Crystal & Symmetry & Case & Method & Remark & Result & experiment \\
\hline
Zn2GaAl3O8 & Cm & +2.4% biaxial strain in the (100) plane, other dimensions held & SCAN & - & electron effective mass 0.30 m_e & - \\
Ge$_{2}$Ga$_{2}$Te$_{5}$ & P$\bar{3}$m1 & - & WC & - & computed band gap 0.00 eV & - \\
B1 lead telluride & - & +2.4% axial strain in the [001] direction & LDA & without LO-TO splitting & highest zone-center phonon 47 cm-1 & unstrained PbTe (rock salt, Fm-3m): highest zone-centre phonon = 18 cm⁻¹ (5 K, optical spectroscopy) \\
AuInSeTe & R3m & - & BLYP & - & formation energy -0.25 eV/atom & - \\
Nb2W2SSe7 & P3m1 & - & PBE+D3(BJ) & - & volume 20.2 Å³/atom & - \\
BiMn2SbO6 & R3 & spins ferromagnetic & PBE & - & volume 12.7 Å³/atom & - \\
Sn$_{3}$Bi$_{2}$ & Pn$\bar{3}$m & at 2 gigapascals & PBEsol & - & lattice constant a 7.093 Å; density 7.203 g/cm³; mean distance to the nearest neighbour 3.072 Å; shortest distance from Bi to its first shell of neighbours 3.072 Å; longest distance from Bi to its first shell of neighbours 3.072 Å; change in volume -4.575 % & - \\
Sc$_{4}$In$_{3}$N$_{7}$ & C2/m & - & PBE & without LO-TO splitting & highest zone-center phonon 557 cm-1 & - \\